Benchmark for C8H4Cu3IN8 (C2/m)

### Volume
| source | value | notes |
|---|---|---|
| r2SCAN+rVV10 | 11.39 Å³/atom | calculated |
| lab | 11.96 Å³/atom | 293 K, diffraction |
| lab | 11.83 Å³/atom | 100 K, diffraction |